DFT results

At the HSE06@PBE level, h-BN [P63/mmc] (+1.5% biaxial strain in the (0001) plane, other dimensions held) shows a theoretical band gap Eg of 4.64 eV. Experiment gives unstrained BN (hexagonal, P63/mmc) a band gap of 6.4 eV (approximate).

According to r2SCAN meta-GGA, cuprite (red copper oxide) (+2.4% (110) biaxial strain) has a volume per atom of 12.9 Å3/atom. Experiment gives unstrained Cu2O (Pn-3m) a volume of 12.97 Å³/atom (diffraction).

At the revPBE level, CuZnO2 [P3m1] shows a volume per atom of 12.4 Å3/atom.

At the DFT (PBEsol) level, pyrochlore cadmium pyroantimonate shows a volume per atom of 12.5 Å3/atom.